DFT results

HfPtS4 (C2/m)
functional: r²SCAN+D3(BJ)
mean interlayer distance: 5.853 Å

monoclinic ordered BiSbSe1.5Te0.5S (Cm)
functional: PBE+D3(BJ)
ΔEf: -0.34 eV/atom

(110)-oriented cubic zinc monoxide surface (F-43m), 9.7 Å slab
functional: HSE06@PBE
conduction band minimum below the vacuum level: 4.62 eV
experimental value: ZnO (wurtzite, P63mc): electron affinity = 4.35 eV

monoclinic ZrHf2S4Te2 (C2/m)
functional: PBE+D3(BJ)
crystal density: 6.142 g/cm^3
average nearest-neighbour interatomic distance: 2.608 Å
a-axis length: 6.416 Å
b-axis lattice constant: 11.13 Å
lattice constant c: 6.322 Å
angle between the a and c axes of the conventional cell: 95.22 deg

(111)-oriented fluorite-type cobalt disilicide surface, 9.3 Å slab
functional: optB86b-vdW
E_vac − EF: 5.34 eV
experimental value: CoSi2 (Fm-3m): work function = 4.62 eV (polycrystal)

(001)-oriented face-centered cubic lanthanum metal surface, 7.7 Å slab
functional: r2SCAN
density of states N(E) averaged over approximately EF ± 0.2 eV: 1.325 states/eV per atom

rhombohedral diantimony triselenide, ultrathin sheet, 1-layer slab
functional: PBE+D3(BJ)
energy of cleavage: 0.42 J m-2

tetragonal ScSrSi4 (I-4m2)
functional: r2SCAN
ΔEf: -0.34 eV/atom

(110)-oriented cubic strontium difluoride surface (Fm-3m), 10.2 Å slab
functional: PBE
valence band maximum below the vacuum level: 6.42 eV
experimental value: SrF2 (Fm-3m): ionisation energy = 10.96 eV (printed as work function, counted from valence band top)

monoclinic In3Al3AsP2Bi3 (Cm)
functional: PET-OMat-S+D3(BJ) (machine-learned potential)
atomic volume: 29.2 A^3/atom

MgSiO3 (R32)
functional: MACE-MPA-0 (machine-learned potential)
atomic volume: 8.9 A^3/atom
experimental value: MgSiO3 (Pbca): volume = 10.39 Å³/atom (diffraction)

trigonal Zr2CN (P-3m1), neutral missing Zr atom (next to 3 C and 3 N), 36-atom host supercell
functional: PBE
avg. 1NN radial relaxation around the defect (+ outward, − inward): 0.142 Å
largest displacement of a host atom: 0.168 Å

monoclinic ordered Ta0.5Nb0.5As0.5P0.5 (Cm), biaxially strained by -0.75% in the ordered crystal's own (010) plane
functional: PBE
density of states N(E) averaged over approximately EF ± 0.4 eV: 0.235 states/eV per atom

(101)-oriented tetragonal bismuth oxyselenide surface (I4/mmm), 7.3 Å slab
functional: LDA
average nearest-neighbour interatomic distance: 2.304 Å
separation of the film's two opposite outermost atomic planes: 5.769 Å
minimum distance between any two atoms: 2.145 Å

trigonal ScGe2SbS5 (P3m1), ultrathin sheet, 1-layer slab
functional: rev-vdW-DF2
remark: doubtful
conduction band minimum below the vacuum level: 5.70 eV

delta-MoN (P63mc)
functional: PBE
a-axis length: 5.739 Å
lattice constant c: 5.666 Å
experimental value: a = 5.725, c = 5.608 Å (hexagonal, N superlattice)

(10-11)-oriented CaAl2Si2-type Cd2BaAs2 surface, 10.4 Å slab
functional: r2SCAN
valence band maximum below the vacuum level: 4.57 eV

monoclinic W2NbS4Se2 (Cm)
functional: GFN1-xTB (tight binding)
density of states N(E) averaged over approximately EF ± 0.4 eV: 0.435 states/eV per atom

strontianite (strontium carbonate), (010)-oriented surface, 10.3 Å slab
functional: PBE
valence band maximum below the vacuum level: 5.98 eV

MgGe3O4, ultrathin sheet
functional: SCAN
remark: doubtful
valence band maximum below the vacuum level: 5.65 eV

(11-20)-oriented trigonal cadmium germanium nitride surface (P3m1), 6.6 Å slab
functional: PBEsol
valence band maximum below the vacuum level: 5.23 eV

hexagonal NbSSe (P63mc)
functional: PBE+D3(BJ)
ΔEf: -1.02 eV/atom

FeAsS (P21/c), (010) surface, 11.2 Å film
functional: PBE
remark: doubtful
valence band maximum below the vacuum level: 4.78 eV

hexagonal Co5Fe (P-6m2)
functional: PBE
density of states N(E) averaged over approximately EF ± 0.4 eV: 1.096 states/eV per atom
DOS spin polarization near EF: -37.68 %
largest local magnetic moment (spin contribution): 2.236 Bohr magnetons